Calculated properties

Compound	Symmetry	System	Functional	Remark	Result	measured
ordered Mg0.5Zn0.5O	P3m1	+3.6% (0001) biaxial strain, out-of-plane dimension fixed	r2SCAN	-	theoretical band gap 1.9 eV	Mg0.5Zn0.5O (alloy): band gap = 4.5 eV (film, metastable solid solution)
HfSnSe4	-	2D form, lattice parameters set to HfSnS4 values	WC	-	theoretical band gap 0.0 eV	-
Pb3Zr2TiO9	Amm2	P = 4 GPa	PBE	-	a 4.058 Å; unit cell dimension b 17.38 Å; c-axis length 5.887 Å; mass per unit volume 7.968 g/cm3; avg. NN distance rNN 2.071 Å; distance from oxygen to the closest atom in its first coordination shell 1.857 Å	-
MgCuBi	P4/nmm	-	PET-OMat-S (machine-learned potential)	-	elastic stiffness c11 79.55 GPa; elastic stiffness c12 26.63 GPa; elastic stiffness c13 37.80 GPa; elastic stiffness c33 80.51 GPa; elastic stiffness c44 -35.35 GPa	-
Ru3Al	Fm-3m	P = 12 GPa	PBEsol	-	net magnetization 0.3 Bohr magnetons per atom	-
VSnS4	-	2D form, in-plane uniaxial ε = -1%, ⊥ shortest lattice translation	PET-OMat-S (machine-learned potential)	-	strain energy 0.758 meV per atom; uniaxial stress (tension positive) -0.687 N/m	-
Ge2Sb2S2Te3	Cm	-	r2SCAN	-	direction-averaged hole mass mh (harmonic mean) 0.176 m_e	-
WTa3Se4Te4	P3m1	-	rVV10	-	a 3.572 Å; c-axis length 27.34 Å; mass per unit volume 8.537 g/cm3; avg. NN distance rNN 2.706 Å; distance from tantalum to the closest atom in its first coordination shell 2.626 Å; first-shell Ta bond distance (max.) 2.829 Å	-
Ti2Te3S	-	sheet, +1.5% biaxial strain in its plane	PBEsol	-	avg. NN distance rNN 2.582 Å; z_max − z_min of the atomic positions 3.760 Å; distance from sulfur to the closest atom in its first coordination shell 2.385 Å; first-shell S bond distance (max.) 2.397 Å	-
alpha-V2O5	Pmmn	-3.6% (001) biaxial strain, out-of-plane dimension fixed	r2SCAN	-	theoretical band gap 2.2 eV	unstrained V2O5 (Pmmn): optical gap = 2.31 eV (powder, diffuse reflectance)
TiIr3O8	P2/m	+3% strain along [001], no Poisson relaxation	LDA	-	avg. NN distance rNN 1.975 Å; distance from titanium to the closest atom in its first coordination shell 1.984 Å; first-shell Ti bond distance (max.) 1.985 Å	-
Ba2NdIn	Fm-3m	-	PBE	-	net magnetization 1.1 Bohr magnetons per atom	-
CoNiGeSi	Pmm2	(010) in-plane biaxial strain of +2.4%	AM05	-	cell volume per atom 12 A^3/atom	-
Sr2HfRuO6	I4/m	+2% biaxial strain in the (100) plane	PBE	-	DOS within ~0.2 eV of EF 0.290 states/eV per atom; spin polarization P close to the Fermi level -99.17 %; maximum local spin moment 1.403 μB; strain energy 9.278 meV per atom; average in-plane stress (tensile positive) 5.633 GPa	-
theta-TaN	-	uniaxially strained by +2.4% along [0001]	PET-OMat-S (machine-learned potential)	without LO-TO splitting	highest Γ-point phonon frequency 498 cm-1	-
kappa-Co3AlC	-	-	PBEsol	-	lowest zone-center optical phonon frequency (negative if imaginary) 186.2 cm-1	-